Calculated properties

When CoVF$_8$ (P2$_1$, #4) (transition: Néel) is calculated with r2SCAN+U fit to orders, the paramagnetic Curie temperature θ$_p$ by total-energy mapping of magnetic orders is -429 K, the width of the magnon spectrum from mapping the energies of magnetic orders onto a spin model is 51 meV and the spin-wave velocity (total-energy mapping) is 19.9 km/s.

When MnCoNiAl (F-43m) is calculated with hybrid DFT (HSE06), the heat of formation is -0.49 eV per atom.

We ran DFT (r2SCAN) on BiSbS$_2$Cl$_2$ (Pmc2$_1$, #26) and found that its net magnetic moment μ is 0.00 μ_B/atom.

We ran r2SCAN+rVV10 on TlLuSe2 (P-3m1) and found that its theoretical direct gap E$_g$^dir is 2.24 eV.

When WBeB (Pnma, #62) is calculated with DFT (r2SCAN), the mass density is 11.92 g/cc, the cohesive energy E$_c$ is 6.30 eV per atom and the electronic density of states at the Fermi level N(E$_F$) is 0.28 per eV per atom.

When Mn$_4$Fe$_5$Co (P4/nmm, #129) is calculated with DFT (r2SCAN), the max. atomic moment is 3.33 μB, the net magnetization is 1.45 T, the unsigned degree of spin polarisation at E$_F$ is 34 % and the magnetic energy difference ΔE = E$_{other}$ − E$_{FM}$ (lowest-energy other order) is -84 meV per magnetic atom.

We ran r2SCAN+rVV10 on Rb2PdI5Br (I4mm) and found that its mass density is 4.94 g/cc, its energy above the convex hull of competing phases is 11 meV per atom and its cohesive energy E$_c$ is 2.57 eV per atom.

We ran DFT (r2SCAN) on AgMn2FeSe4 (I-4) and found that its mass density is 5.02 g/cc, its energy above the convex hull of competing phases is 6 meV per atom and its cohesive energy E$_c$ is 3.64 eV per atom.

Measurements on NiMnF6 (phase not stated) find a saturation moment per atom of 0.569 μB (4.2 K). When NiMnF$_6$ (I4/m, #87) is calculated with r2SCAN+U, the net magnetic moment μ is 0.62 μ_B/atom.

We ran DFT (r2SCAN) on TiNbSi (P4/nmm, #129) and found that its max. atomic moment is 0.42 μB, its net magnetization is 0.00 T, its unsigned degree of spin polarisation at E$_F$ is 0.0 % and its magnetic energy difference ΔE = E$_{other}$ − E$_{FM}$ (lowest-energy other order) is -6.3 meV per magnetic atom.

When Sc$_2$Ti$_2$O$_5$Se$_2$ (I4/mmm, #139) is calculated with hybrid DFT (HSE06), the theoretical VBM–CBM gap is 1.29 eV.

When Mg$_3$VO$_4$ (Cmmm, #65) is calculated with hybrid DFT (HSE06), the theoretical direct gap E$_g$^dir is 3.26 eV and the mass density is 4.13 g/cc.

We ran an independent-particle absorption spectrum (r2SCAN, shifted to G0W0's gap) on ordered CaGe$_{0.5}$Si$_{0.5}$N$_2$ (I$\bar{4}$, #82) (gap: G0W0, wavelength: 589, thickness: 500) and found that its theoretical energy of the absorption threshold above the fundamental gap is 0.07 eV, its real refractive index (589 nm) is 2.17 and its 589 nm birefringence is 0.052.

When Tl2O (R-3m) is measured, the formation enthalpy is -42.7 kcal/mol (298 K). We ran r2SCANh on Tl$_2$O (thallous oxide) (R$\bar{3}$m, #166) and found that its heat of formation is -0.64 eV per atom.

When Hf$_2$OsTe$_2$ (R$\bar{3}$m, #166) is calculated with DFT (r2SCAN), the average volume per atom is 26.3 Å3/atom.

When Rb$_5$OCl$_3$ (P4/mmm, #123) is calculated with hybrid DFT (HSE06), the theoretical VBM–CBM gap is 1.59 eV.

When NaGd$_3$As$_2$S$_2$ (R$\bar{3}$m, #166) is calculated with r2SCAN+rVV10, the mass density is 6.11 g/cc, the energy above the convex hull of competing phases is 11 meV per atom and the cohesive energy E$_c$ is 5.21 eV per atom.

When RbLuHfO4 (Pmma) is calculated with HSEsol, the theoretical VBM–CBM gap is 5.70 eV.

When Y$_3$Fe$_2$C$_3$ (I4/mmm, #139) is calculated with DFT (r2SCAN), the average volume per atom is 16.1 Å3/atom.

As measured, BaNi2(AsO4)2 (R-3) has an ordered moment of 2 μB (for Ni, 4.2 K, neutron diffraction). We ran DFT-PBE on BaNi$_2$(AsO$_4$)$_2$ (R$\bar{3}$, #148) and found that its max. atomic moment is 1.55 μB, its net magnetization is 0.00 T and its magnetic energy difference ΔE = E$_{other}$ − E$_{FM}$ (lowest-energy other order) is -15 meV per magnetic atom.

We ran DFT-PBE on YPd$_3$B$_2$ (P6/mmm, #191) and found that its net magnetic moment μ is 0.00 μ_B/atom.

We ran hybrid DFT (HSE06) on PdICl (P21/c) and found that its theoretical VBM–CBM gap is 1.70 eV.

When Cs$_3$BO$_3$ (cesium orthoborate) (C2, #5) (NM calculation) is calculated with DFT-PBE, the heat of formation is -1.83 eV per atom.

When mcbirneyite (copper(II) orthovanadate) (element: Li) is calculated with DFT (r2SCAN), the average binding energy of interstitial Li is 2.98 eV per atom, the average lithium insertion voltage is 2.98 V, the volume expansion upon Li insertion is 10.5 %, the number of Li atoms inserted per formula unit is 2 and the energy above competing phases after full Li insertion is 17 meV per atom.

We ran r2SCAN+U on KMnF$_2$ (Pmmm, #47) and found that its net magnetic moment μ is 0.00 μ_B/atom.

We ran DFT-PBEsol on CePt$_2$Si$_2$ (P4/nmm, #129) and found that its average volume per atom is 17.3 Å3/atom.

When TlCrMo$_2$O$_8$ (P$\bar{3}$, #147) is calculated with DFT (r2SCAN), the heat of formation is -2.06 eV per atom.

Measurements on Li2SiF6 (P321) find a formation enthalpy of -688.9 kcal/mol (298 K). We ran DFT (r2SCAN) on Li$_2$SiF$_6$ (lithium fluorosilicate) (P$\bar{3}$1m, #162) and found that its heat of formation is -3.35 eV per atom.

When Na2TmScO4 (R-3m) is calculated with hybrid DFT (HSE06) (remark: 4f levels left out), the theoretical direct gap E$_g$^dir is 6.31 eV.

We ran r2SCAN+rVV10 on HfNI (Pmmn) and found that its net magnetic moment μ is 0.00 μ_B/atom.

When Li$_7$Fe$_2$O$_2$Cl$_9$ (Immm, #71) is calculated with DFT (r2SCAN), the max. atomic moment is 3.69 μB, the net magnetization is 0.00 T and the magnetic energy difference ΔE = E$_{other}$ − E$_{FM}$ (lowest-energy other order) is -224 meV per magnetic atom.

When LiZrPtIn (F-43m) is calculated with DFT-PBE, the heat of formation is -0.77 eV per atom.